Computed values

According to r²SCAN+U, MgGaCrO$_{4}$ (space group P$\bar{4}$m2) has a volume of 10.4 Å^3/atom.

According to r²SCAN+U, FeTiTaO$_{6}$ (space group P4$_{2}$nm) has a volume of 10.9 Å^3/atom.

At the the Bethe-Salpeter equation (on r²SCAN's bands) level, beryllia (space group Cmc2$_{1}$) shows a lowest singlet exciton binding energy from the Bethe–Salpeter equation of 0.764 eV, an energy of the first bright exciton relative to the lowest singlet exciton of 0.000 meV, a total oscillator strength of the lowest bright exciton of 3.35 per nm³ and an oscillator strength of the first bright exciton along its strongest polarization direction of 10.1 per nm³. Experiment gives BeO (wurtzite, P63mc) an exciton binding energy of 175 meV.

According to r²SCAN+rVV10, K2ThCl6 (space group I4/mmm) has a formation energy from the elements of -2.47 eV/atom.

At the hybrid DFT (HSE06) level, Ca(BH4)2 (space group P-4m2) shows a calculated electronic band gap of 5.49 eV.

At the DD-r²SCANH with spin-orbit coupling level, lutetium oxyfluoride (space group P4/nmm) shows a difference between the lowest direct and fundamental band gaps (E$_{dir}$ − E$_{g}$) in DD-r2SCANH of 0.22 eV.

At the DFT (r2SCAN) level, KCuSc$_{2}$S$_{4}$ (space group Cmcm) (remark: the crystal is unstable) shows a reaction energy for loss of solid sulfur of 0.81 eV per S atom.

At the r²SCAN+D4, harmonic level, Hf3NbTe2 (space group P4mm) shows a lowest zone-centre optical mode frequency calculated with r2SCAN (negative if imaginary) of 41 cm-1, a r2SCAN wavenumber of the highest optical mode at Γ excluding the non-analytical term of 187 cm-1, a r2SCAN frequency of the softest cell-doubling mode (imaginary shown as negative) of -56 cm-1, a max. imag. phonon freq. (r2SCAN, listed as negative, 0 if none) of -56 cm-1 and a maximum phonon energy ħω_max (r²SCAN) of 187 cm-1.

According to hybrid DFT (HSE06), LuYAg$_{2}$Se$_{4}$ (space group Imma) has a calculated electronic band gap of 2.42 eV.

According to r²SCANh, Lu2Hf6O15 (space group P1) (no spin) has a volume of 11.6 Å^3/atom.

At the DFT (r2SCAN) level, YRhPtSnSi (space group P4/nmm) shows an E$_{hull}$ (compound itself excluded from the hull) of 4 meV/atom and a DOS at the Fermi level of 0.35 per eV per atom.

At the r²SCAN+rVV10 level, CsRbBr$_{2}$ (space group P4/mmm) shows a formation energy from the elements of -2.02 eV/atom.

At the DFT (r2SCAN) level, VSb2 (space group Pnnm) shows a density ρ of 6.79 g/cm³, an E$_{hull}$ (compound itself excluded from the hull) of 47 meV/atom, a cohesive energy E$_{c}$ of 3.39 eV/atom and a DOS at the Fermi level of 0.74 per eV per atom.

At the DFT-PBE level, Ca2Y2S5 (space group C2/m) shows a magnetic moment per atom of 0.00 μ_B/atom.

At the DFT (r2SCAN) level, Li$_{3}$CrS$_{2}$ (space group F$\bar{4}$3m) shows a volume of 15.8 Å^3/atom.

At the DFT (r2SCAN) level, Ru2HoGe2 (space group I4/mmm, no. 139) shows a volume of 17.5 Å^3/atom.

According to r²SCAN+rVV10, MnSeI (space group Pmmn) has a density ρ of 5.17 g/cm³, an E$_{hull}$ (compound itself excluded from the hull) of 72 meV/atom, a cohesive energy E$_{c}$ of 3.22 eV/atom and a DOS at the Fermi level of 0.65 per eV per atom.

According to DFT (r2SCAN), Na$_{3}$Ag$_{2}$Cu(CN)$_{6}$ (space group C2/m) has a magnetic moment per atom of 0.00 μ_B/atom.

At the r²SCAN+D4 level, Te$_{3}$SeO$_{8}$ (space group P$\bar{1}$) shows a magnetic moment per atom of 0.00 μ_B/atom.

According to r²SCAN+rVV10, Zr2Te3I (space group P21/m) has a formation energy from the elements of -1.06 eV/atom.

At the r²SCAN+rVV10 level, KMnAs (space group P4/nmm) shows a current spin polarization P (maximized over direction) of 0.0 %, a maximal altermagnetic spin-splitting energy of 0.00 eV and an average AM spin splitting of 0.000 eV.

At the DFT (r2SCAN) level, BaGeF6 (space group P42/mcm) shows a volume of 15.1 Å^3/atom. Experimentally, BaGeF6 (R-3m) has a volume of 13.63 Å³/atom (diffraction).

According to hybrid DFT (HSE06), chalcopyrite BeSiAs$_{2}$ (space group I$\bar{4}$2d) has a calculated minimum direct band gap of 1.65 eV and a density ρ of 4.11 g/cm³.

According to HSEsol, TlBaI$_{3}$ (space group R3c) has a formation energy from the elements of -1.44 eV/atom.

At the DFT (r2SCAN) level, BN (space group Fmm2) shows a volume of 9.4 Å^3/atom. When BN (F-43m) is measured, the volume is 5.91 Å³/atom (diffraction).

According to DFT (r2SCAN), Cu$_{2}$AsTe (space group Pmm2) has a volume of 20.2 Å^3/atom.

According to r²SCAN+rVV10, K2H2S3O11 (space group C2) has a volume of 15.6 Å^3/atom.

At the DFT (r2SCAN) level, OsAsTe (space group P2$_{1}$/c) shows a density ρ of 10.83 g/cm³, an E$_{hull}$ (compound itself excluded from the hull) of 143 meV/atom and a cohesive energy E$_{c}$ of 4.55 eV/atom. In the lab, it shows a density of 10.99 g/cm³ (arsenopyrite type, 298 K, X-ray density).

At the r²SCAN+U+rVV10 level, Tl$_{2}$V$_{2}$Br$_{5}$F (space group P$\bar{1}$) shows a density ρ of 5.75 g/cm³ and an E$_{hull}$ (compound itself excluded from the hull) of 47 meV/atom.

According to DFT (r2SCAN), Ba$_{2}$CuReO$_{6}$ (space group Fm$\bar{3}$m) has a volume of 13.6 Å^3/atom.

At the hybrid DFT (HSE06) level, NaBi(SeO$_{4}$)$_{2}$ (space group C2/m) shows a calculated minimum direct band gap of 4.94 eV, a density ρ of 4.40 g/cm³ and an E$_{hull}$ (compound itself excluded from the hull) of -1 meV/atom.

At the DFT-PBEsol level, Na2RaSiO4 (space group I-42m) shows a volume of 14.5 Å^3/atom.